Calculated properties

Zn3GeAl [P63mc, #186] by PET-OMat-S (machine-learned potential) (remark: without LO-TO splitting) -> ω_max(Γ) 248 1/cm
ordered Sc0.5Ga0.5N [P4/nmm, #129] by PET-OMat-S (machine-learned potential) -> mean atomic volume 10.8 Å³ per atom
AlPGeS [P3m1, #156], lattice parameters set to AlPSiS values by r²SCAN+rVV10 -> calculated lowest direct bandgap 2.276 eV
ordered Ga0.5In0.5N [Pmn21, #31], lattice parameters set to ScInN2 values by HSE06 -> calculated lowest direct bandgap 0.857 eV [lab value: Ga0.5In0.5N (alloy, wurtzite, P63mc): band gap = 1.75 eV (film, 295 K, optical absorption)]